Simulation summary

Compound	Space group	Method	Remark	Result	measured
orthorhombic ordered Mg0.75Hg0.25O	Pmn21, orthorhombic	r2SCAN shifted to the HSE06 gap	-	refractive index at long wavelengths 1.90; electronic permittivity 3.62; refractive index at 589 nm 1.99; birefringence at long wavelengths 0.041; birefringence at 589 nm 0.055; onset of direct absorption at 1 per μm 2.82 eV	-
monoclinic Na4GeSe4·14H2O	C2, monoclinic	r2SCAN+rVV10 shifted to the HSE06 gap	-	refractive index at long wavelengths 1.76; electronic permittivity 3.10; refractive index at 589 nm 1.81; birefringence at long wavelengths 0.017; birefringence at 589 nm 0.018; Abbe number 20	-
rhombohedral Mg2ZnTeO6	R3, rhombohedral	r2SCAN shifted to the HSE06 gap	-	refractive index at long wavelengths 1.85; electronic permittivity 3.42; refractive index at 589 nm 1.88; birefringence at long wavelengths 0.008; birefringence at 589 nm 0.006; Abbe number 40	-
triclinic C11H8O3	P-1, triclinic	r2SCAN+rVV10 shifted to the HSE06 gap	-	refractive index at long wavelengths 1.85; electronic permittivity 3.42; refractive index at 589 nm 1.92; birefringence at long wavelengths 0.496; birefringence at 589 nm 0.578; Abbe number 16	-
KAlTi2O6	C2/c	r2SCAN shifted to the HSE06 gap	-	refractive index at long wavelengths 1.81; electronic permittivity 3.28; refractive index at 589 nm 1.85; birefringence at long wavelengths 0.058; birefringence at 589 nm 0.064; Abbe number 30	-
monoclinic RbNb(AsO4)2	C2/m, monoclinic	r2SCAN shifted to the HSE06 gap	-	refractive index at long wavelengths 1.77; electronic permittivity 3.14; refractive index at 589 nm 1.81; birefringence at long wavelengths 0.033; birefringence at 589 nm 0.035; Abbe number 28	-
Cs2PaI2Cl4	I4/mmm	r2SCAN+rVV10 shifted to the HSE06 gap	-	refractive index at long wavelengths 1.74; electronic permittivity 3.03; refractive index at 589 nm 1.77; birefringence at long wavelengths 0.050; birefringence at 589 nm 0.057; Abbe number 39	-
orthorhombic LiBaEuO3	Cmcm, orthorhombic	r2SCAN shifted to the HSE06 gap	-	refractive index at long wavelengths 1.86; electronic permittivity 3.47; refractive index at 589 nm 1.90; birefringence at long wavelengths 0.071; birefringence at 589 nm 0.083; Abbe number 32	-
orthorhombic BaCaTi2O6	Amm2, orthorhombic	r2SCAN shifted to the HSE06 gap	-	refractive index at long wavelengths 2.12; electronic permittivity 4.48; refractive index at 589 nm 2.18; birefringence at long wavelengths 0.029; birefringence at 589 nm 0.045; Abbe number 26	-
Mg3BiSb	P21/m	r2SCAN shifted to the HSE06 gap+SOC	-	refractive index at long wavelengths 3.28; electronic permittivity 10.7; refractive index at 589 nm 4.02; birefringence at long wavelengths 0.093; birefringence at 589 nm 0.203; onset of direct absorption at 1 per μm 1.13 eV	-
CuNb2O6	P-1	r2SCAN shifted to the HSE06 gap	-	refractive index at long wavelengths 2.10; electronic permittivity 4.40; refractive index at 589 nm 2.15; birefringence at long wavelengths 0.268; birefringence at 589 nm 0.295; Abbe number 29	-
tetragonal BaPaPO2	P4mm, tetragonal	r2SCAN shifted to the HSE06 gap	-	refractive index at long wavelengths 2.59; electronic permittivity 6.71; refractive index at 589 nm 2.93; birefringence at long wavelengths 0.511; birefringence at 589 nm 0.774; onset of direct absorption at 1 per μm 2.42 eV	-
vaterite-type thulium borate	C2/c, monoclinic	r2SCAN shifted to the HSE06 gap	-	refractive index at long wavelengths 1.78; electronic permittivity 3.15; refractive index at 589 nm 1.79; birefringence at long wavelengths 0.010; birefringence at 589 nm 0.010; Abbe number 73	-
orthorhombic perovskite lanthanum scandate	-	r2SCAN shifted to the HSE06 gap	-	refractive index at long wavelengths 2.04; electronic permittivity 4.17; refractive index at 589 nm 2.08; birefringence at long wavelengths 0.034; birefringence at 589 nm 0.036; Abbe number 42	LaScO3 (Pnma): refractive index 2.15 (film, ellipsometry at 400 nm)
rhombohedral Li3Sc3GeS8	R-3m, rhombohedral	r2SCAN shifted to the HSE06 gap	-	refractive index at long wavelengths 2.58; electronic permittivity 6.68; refractive index at 589 nm 2.73; birefringence at long wavelengths 0.249; birefringence at 589 nm 0.350; onset of direct absorption at 1 per μm 1.05 eV	-
monoclinic La2YInO6	P21/c, monoclinic	r2SCAN shifted to the HSE06 gap	-	refractive index at long wavelengths 2.00; electronic permittivity 4.02; refractive index at 589 nm 2.04; birefringence at long wavelengths 0.044; birefringence at 589 nm 0.046; Abbe number 40	-
orthorhombic BaCaMgTe3	Cmcm, orthorhombic	r2SCAN+rVV10 shifted to the HSE06 gap	-	refractive index at long wavelengths 2.44; electronic permittivity 5.97; refractive index at 589 nm 2.63; birefringence at long wavelengths 0.008; birefringence at 589 nm 0.018; onset of direct absorption at 1 per μm 2.88 eV	-
rhombohedral SrCd3Cl8	R-3m, rhombohedral	r2SCAN+rVV10 shifted to the HSE06 gap	-	refractive index at long wavelengths 1.79; electronic permittivity 3.22; refractive index at 589 nm 1.82; birefringence at long wavelengths 0.040; birefringence at 589 nm 0.042; Abbe number 38	-
triclinic (HCl)(Cl2)	P-1, triclinic	r2SCAN+rVV10 shifted to the HSE06 gap	-	refractive index at long wavelengths 1.77; electronic permittivity 3.13; refractive index at 589 nm 1.81; birefringence at long wavelengths 0.580; birefringence at 589 nm 0.655; onset of direct absorption at 1 per μm 4.27 eV	-
rhombohedral Li7IrO6	R3, rhombohedral	r2SCAN shifted to the HSE06 gap	-	refractive index at long wavelengths 2.23; electronic permittivity 4.98; refractive index at 589 nm 1.86; birefringence at long wavelengths 0.145; birefringence at 589 nm 0.923; onset of direct absorption at 1 per μm 1.65 eV	-
triclinic Ca3Ga3N5	P-1, triclinic	r2SCAN shifted to the HSE06 gap	-	refractive index at long wavelengths 2.28; electronic permittivity 5.20; refractive index at 589 nm 2.38; birefringence at long wavelengths 0.061; birefringence at 589 nm 0.065; Abbe number 16	-
rhombohedral potassium metaborate	R-3c, rhombohedral	r2SCAN shifted to the HSE06 gap	-	refractive index at long wavelengths 1.53; electronic permittivity 2.34; refractive index at 589 nm 1.54; birefringence at long wavelengths 0.077; birefringence at 589 nm 0.080; Abbe number 73	refractive index 1.45 (hexagonal, at 589 nm, along c)
spinel Ho2CdS4	-	r2SCAN+rVV10 shifted to the HSE06 gap	4f levels left out	refractive index at long wavelengths 2.35; electronic permittivity 5.52; refractive index at 589 nm 2.52; onset of direct absorption at 1 per μm 3.19 eV; computed onset above band gap 1.13 eV; onset of direct absorption at 10 per μm 3.83 eV	-
trigonal HgNpVI6	P312, trigonal	r2SCAN+U+rVV10 shifted to the HSE06 gap	-	refractive index at long wavelengths 2.28; electronic permittivity 5.22; refractive index at 589 nm 2.18; birefringence at long wavelengths 0.043; birefringence at 589 nm 0.014; onset of direct absorption at 1 per μm 1.35 eV	-